formula  space group  case  expt.  method  remark  atomic volume [Å3/atom]
TiRuFeAl  F-43m  -  -  DFT-r2SCAN  -  13.2
NpSb  P4/mmm  -  NpSb (Fm-3m): volume 30.58 Å³/atom (diffraction)  rVV10  -  26.8
Ag6Ge2O7  P21  +1% uniaxial strain parallel to [001]  unstrained Ag6Ge2O7 (P21): volume 14.50 Å³/atom (diffraction)  PET-OMAD-S (machine-learned potential)  -  14.3
CdPb4S3Se2  I4/mmm  -  -  LAK  -  28.7
VRe8  I4/mmm  -  -  DFT-HSE06  -  14.5
Rb3RhH6  Fm-3m  at 6 GPa  -  DFT-PBEsol  -  13.6
Sr2Ni3  P-3m1  -  -  DFT-PBEsol  -  24.3
GeCu3O4  Pc  -  -  SevenNet-0 (machine-learned potential)  -  12.4
full-Heusler HfNi2Sn  -  -  volume 15.19 Å³/atom (diffraction)  DFT-r2SCAN  -  15.1
Nb3Mn5Co3Al  P3m1  -  -  DFT-PBEsol  -  12.3
CrTaF6  I4/mmm  -  -  DFT-PBEsol  -  17.4
LiZrPtGa  F-43m  -  -  rSCAN  -  15.7
Cd5SSe3Te  I4mm  -  -  DFT-r2SCAN  -  23.8
Lu3O4Br  P4/mmm  -  -  DFT-PBEsol  -  16.0
MgPdGa  I4mm  -  -  MS0  -  15.7
BaLaFeTiO6  I-4  -  -  MACE-MPA-0 (machine-learned potential)  not the ground state  12.9
Ca5Pt4  C2/m  +1.5% biaxial strain in the (001) plane  -  DFT-PBEsol  -  23.6
C6H4F4Br2P2  P-1  -  -  PET-OMAD-S+D3(BJ) (machine-learned potential)  -  15.2
ordered W0.25Mo0.75Se2  P-6m2  -  -  GFN1-xTB (tight binding)  doubtful: it relaxed to a cell whose proportions differ from the given one's by over 8%  19.7
CdPbTe2  P4/mmm  -  -  DFT-r2SCAN  -  31.5
SnGeTe2  R-3m  -  -  PET-OMAD-S (machine-learned potential)  -  28.2
C2H6Cl5SeTa  Cmc21  ε_biax = +1% in the (001) plane  -  r2SCAN+D3(BJ)  -  17.4
Sr2SiCN4  C2/m  -2.4% biaxial strain in the (001) plane  -  DFT-r2SCAN  -  18.3
Sc4IrAu2Zn  R-3m  -  -  PET-OMAD-S (machine-learned potential)  -  18.0
Al3S4  P-43m  -  -  DFT (LDA)  -  19.1
Ba2Cu6In  P-3m1  -  -  WC  -  19.8
MgPb2ZnS4  I-4  -  -  DFT-HSE06  -  27.4
ScAgZn2  Fm-3m  -  -  MS0  -  16.3
Ta2WSiC4  P3m1  ε_biax = +0.75% in the (0001) plane  -  DFT-PBEsol  -  12.8
K3Na6SbAs2O12  I222  -  -  DFT-PBEsol  -  15.5
Mg4Pd3Cu  R-3m  -  -  DFT-PBEsol  -  15.5
gamma-TiCu  P4/nmm  -  volume 14.22 Å³/atom (diffraction)  r2SCAN+D3(BJ)-ATM  -  13.9